First-principles data

| Formula | Space group | System | Theory | Remark | Result | lab value |
|---|---|---|---|---|---|---|
| NaMoS3 | Pm-3m, #221 | - | PET-MAD-S 1.6 (machine-learned potential) | - | polycrystalline longitudinal elastic wave velocity vl 5.992 km s⁻¹; transverse elastic wave velocity in the polycrystal 2.472 km s⁻¹; Debye temperature from elastic wave velocities 300.3 K | - |
| L12-ordered Fe3Pd | - | magnetic ordering: ferromagnetic | DFT (PBE) | - | magnetization M 2.13 μB per atom | - |
| In4AlPAs4 | Cm, #8 | - | PET-OMAD-S (machine-learned potential) | - | atomic volume 26.4 Å³ per atom | - |
| SnSiO4 | R-3m, #166 | - | DFT (PBE) | without LO-TO splitting | ω_max(Γ) 1096 cm⁻¹ | - |
| Tl3AsSe3 | R3m, #160 | under 2 GPa | r2SCAN meta-GGA | - | melting point 733.1 K | Tl3AsSe3 (R3m) at ambient pressure: melting point 584 K |
| Pt2GeSi | Pmc21, #26 | uniaxial [001] strain of +1.2% | DFT (PBEsol) | - | maximum distance from Ge to its first-shell neighbors 2.961 Å; average Poisson strain -0.406 % | - |
| ScIn2AlO6 | Cm, #8 | - | MACE-MPA-0 (machine-learned potential) | doubtful: it relaxed to a cell whose proportions differ from the given one's by over 8% | atomic volume 13.0 Å³ per atom | - |
| InS | I4/mcm | - | PET-OMAD-S (machine-learned potential) | without LO-TO splitting | ω_max(Γ) 330 cm⁻¹ | InS (Pnnm): highest zone-centre phonon 317.6 cm⁻¹ (single crystal, 300 K, Raman scattering) |
| HfSe2 | - | isolated sheet | WC | - | valence band maximum below the vacuum level 5.59 eV | - |
| Zr5CuPb3 | P63/mcm | at 0.5 GPa | MACE-MPA-0 (machine-learned potential) | without LO-TO splitting | ω_max(Γ) 204 cm⁻¹ | - |
| zinc-blende InBi | - | (110) biaxial strain, ε = -1.6% | DFT (PBE) | doubtful | N(E) within ~0.2 eV of EF 0.114 states/eV per atom | - |
| rutile HfO2 | - | - | DFT (PBEsol) | - | lowest optical phonon frequency at Γ (imaginary shown as negative) 92.09 cm⁻¹ | - |
| CeMo2CSi2 | P4/mmm, #123 | ε_biax = +1.5% in the (110) plane, all other strains zero | DFT (PBE) | - | calculated energy band gap 0.00 eV | unstrained CeMo2CSi2 (P4/mmm): band gap 0 eV (a metal, no gap) |
| Ti | Im-3m, #229 | - | DFT (PBE) | - | N(E) within ~0.2 eV of EF 2.302 states/eV per atom; average Fermi velocity 2.944 10⁵ m/s | - |
| 8H-SiC | - | initially P63mc | EDIP (force field) | - | single-crystal elastic constant C44 142.2 GPa; polycrystalline Poisson's ratio ν (Hill average) 0.225; empirically estimated Vickers hardness 22.98 GPa; polycrystalline longitudinal elastic wave velocity vl 11.56 km s⁻¹; transverse elastic wave velocity in the polycrystal 6.887 km s⁻¹; Debye temperature from elastic wave velocities 1041 K | SiC (3C, F-43m): Debye temperature 1200 K (quoted as acoustic-phonon Debye temperature, approximate); SiC (phase not stated): Poisson's ratio 0.19 (298 K), Vickers hardness 25 GPa (typical engineering ceramic), longitudinal speed of sound 11400 m/s (ceramic, sintered plate, average of nine points, ultrasonic pulse-echo), transverse speed of sound 7485 m/s (ceramic) |
| InGaAl2N4 | P-42m, #111 | +4.5% [110]/[001] shear strain | DFT (PBEsol) | without LO-TO splitting | ω_max(Γ) 669 cm⁻¹ | - |
| BAlAsSb | R3m, #160 | - | PET-OMAD-S (machine-learned potential) | - | GH 21.07 GPa; E_Hill 55.82 GPa; single-crystal elastic constant C11 67.94 GPa; single-crystal elastic constant C12 28.11 GPa; single-crystal elastic constant C13 74.40 GPa; single-crystal elastic constant C33 153.6 GPa | - |
| InAlSb2 | R3m, #160 | (0001) biaxial strain, ε = +1.5% | MACE-MPA-0 (machine-learned potential) | - | E(ε) − E(0) 4.064 meV per atom; average in-plane normal stress (+ tensile, − compressive) 1.290 GPa | - |
| Pb4C3Ge | P3m1 | - | r2SCAN+rVV10+SOC | - | N(E) within ~0.2 eV of EF 0.277 states/eV per atom | - |
| wurtzite LiCl | - | - | r2SCAN meta-GGA | - | calculated direct band gap 6.649 eV | LiCl (rock salt, Fm-3m): band gap 9.4 eV (mostly low-temperature values) |
| MnCoPdNi | Pmmm | -3% biaxial strain in the (100) plane | PET-OMat-S (machine-learned potential) | - | atomic volume 12.2 Å³ per atom | - |
| Fe2PtNi | Pmmm, #47 | - | DFT-LDA | - | N(E) within ~0.2 eV of EF 0.662 states/eV per atom; average Fermi velocity 3.931 10⁵ m/s; degree of spin polarisation around EF -39.51 %; largest local magnetic moment (spin contribution) 2.618 μ_B | - |
| BaSrHf2O6 | Fm-3m, #225 | - | DFT (PBE) | - | calculated energy band gap 3.83 eV | - |
| MgCd2Te3 | I-4m2 | - | DFT (PBE) | doubtful | total (electronic + ionic) dielectric constant 10.7 | - |
| cubic SrTiO3 | Pm-3m, #221 | uniaxial [111] strain of +3% | DFT (PBE) | - | hole effective mass (harmonic mean over directions) 1.193 m₀; E(ε) − E(0) 8.641 meV per atom; uniaxial stress σ (positive in tension) 7.696 GPa | - |
| CrTi2TaC4 | Cmmm, #65 | uniaxial [001] strain of +2% | MACE-MPA-0 (machine-learned potential) | - | atomic volume 10.0 Å³ per atom | - |
| TiNbS3Se | P3m1, #156 | - | PET-OMAD-S (machine-learned potential) | doubtful: it includes the strain energy of another functional's geometry | formation enthalpy -1.11 eV/atom | - |
| wurtzite SiGe | P63mc, #186 | (0001) biaxial strain, ε = -1.6% | DFT (PBEsol) | - | E(ε) − E(0) 7.340 meV per atom; average in-plane normal stress (+ tensile, − compressive) -3.479 GPa | - |
| LaMnAu2 | P4/mmm, #123 | (001) biaxial strain, ε = -1% | DFT (PBEsol) | - | atomic volume 19.9 Å³ per atom | - |
| wurtzite GaAs | P63mc | - | SCAN | - | formation enthalpy -0.37 eV/atom | GaAs (F-43m): formation enthalpy -17 kcal/mol (298 K) |
| PtAl2 | P4/mmm, #123 | - | DFT-LDA | - | N(E) within ~0.2 eV of EF 0.427 states/eV per atom; average Fermi velocity 8.107 10⁵ m/s | - |
| Mg2MnSe3 | C2/m | +2% biaxial strain in the (100) plane, other dimensions held | DFT (PBEsol) | doubtful | CBM effective mass 0.31 m₀ | - |